Computed values

In experiments on C2H7N3O2 (P-1), a = 4.345, b = 6.295, c = 8.543 Å (single crystal, 293 K, single-crystal X-ray diffraction, on the paper's own axes). r2SCAN+D3(BJ) gives triclinic C$_{2}$H$_{7}$N$_{3}$O$_{2}$ in No. 2 (P = 4 GPa) a unit cell dimension a of 4.011 Å, a b lattice parameter of 6.145 Å, a ρ$_{calc}$ of 1.834 g/cm³, a mean nearest-neighbour distance of 1.123 Å, a distance from nitrogen to the closest atom in its first coordination shell of 1.026 Å and a maximum first-shell N–neighbour separation r$_{max}$ of 1.445 Å. GFN1-xTB (tight binding) predicts that tetragonal In$_{8}$As$_{7}$Sb in No. 115 (biaxially strained by +2.4% in the (001) plane) has an E(ε) − E(0) of 3.538 meV per atom and a mean biaxial stress (tension positive) of 0.826 GPa.